Calculated properties

In3Al2P3Sb2 (Imm2), in the In3Al2As3Sb2 lattice; DFT (r2SCAN); theoretical bandgap: 0.56 eV
SmZn2Ge2 (I4/mmm); DFT-PBEsol; average volume per atom: 18.7 A^3/atom
Cu2BiSbS2Cl4 (Amm2); DFT (r2SCAN) (remark: doubtful); hole effective mass (harmonic mean over directions): 1.340 mₑ
In3Al2As5 (C2/m); DFT (r2SCAN); DOS within ~0.2 eV of EF: 0.453 states/eV per atom
La6HfNbBi10 (P-31m); WC; DOS within ~0.4 eV of EF: 0.515 states/eV per atom
In2B2N3As (P3m1); OFR2; theoretical bandgap: 0.00 eV
C2H12N12O4 (C2/c), at 1 gigapascals; rVV10; average volume per atom: 8.8 A^3/atom; vs experiment: C2H12N12O4 (C2/c) at ambient pressure: volume 9.21 Å³/atom (173 K, diffraction)
Ni3CuAl6 (P3m1); LAK; theoretical bandgap: 0.00 eV
FeCo9Pt2 (P3m1); PET-OMat-S (machine-learned potential); compression modulus: 166 GPa
Cs2RhF5 (P4/mmm); WC; net magnetization: 0.02 μB/atom
C9H9ClN2O2 (P-1), biaxially strained by +2.4% in the (001) plane; r²SCAN+D3(BJ)-ATM; average volume per atom: 10.0 A^3/atom; vs experiment: unstrained C9H9ClN2O2 (P-1): volume 10.20 Å³/atom (298 K, diffraction)
OsReO6, sheet, +1.6% biaxial strain in its plane; DFT-PBEsol (remark: doubtful: two programs disagree under PBEsol); E(ε) − E(0): 9.155 meV/atom
Nd2MnReGe2 (P-4m2); DFT-PBEsol; lattice parameter a: 4.025 angstrom; c-axis lattice parameter: 7.344 angstrom; ρ: 9.420 g/cm3; average nearest-neighbor distance: 2.687 angstrom
SnMo2S4Te2 (P3m1); DFT (LDA); theoretical bandgap: 0.00 eV
manganese metagermanate (R32); rigid-ion Morse (force field) (remark: not the ground state; without LO-TO splitting); highest Γ-point phonon frequency: 847 cm⁻¹
BYNO (Fm-3m), biaxially strained by +1.6% in the (001) plane; HSE06@PBE; theoretical Eg (direct): 4.766 eV; vs experiment: unstrained Ba2YNbO6 (Fm-3m): band gap 3.8 eV (powder, diffuse reflectance)
VMnPt4Al2 (P4mm), +0.75% shear deformation between [100] and [001]; DFT (r2SCAN); DOS within ~0.4 eV of EF: 0.386 states/eV per atom; maximum spin magnetic moment on a single atom: 3.912 Bohr magnetons
C5H13O3P (P21/c); r²SCAN+D3(BJ); average volume per atom: 8.7 A^3/atom; vs experiment: volume 8.98 Å³/atom (100 K, diffraction)
MgCdY6In4 (P4/mmm); hybrid DFT (HSE06); theoretical bandgap: 0.00 eV
Au2GaGe2 (Cmc21); DFT-PBEsol; lowest optical phonon frequency at Γ (imaginary shown as negative): 32.93 cm⁻¹
BaCaSbH (P63mc); DD-RSH-CAM; theoretical Eg (direct): 2.492 eV
Li7TaO6 (R3); DFT-PBEsol; average volume per atom: 9.2 A^3/atom
Cs2Rb2KCuAs2 (R-3m), on the lattice of Cs2Rb2KCuSb2; DFT-PBEsol (remark: doubtful: the gap is so narrow that the bands may be crossed or inverted); theoretical bandgap: 0.12 eV
PtZrSnSe6 (P312); rev-vdW-DF2; electron effective mass: 0.54 mₑ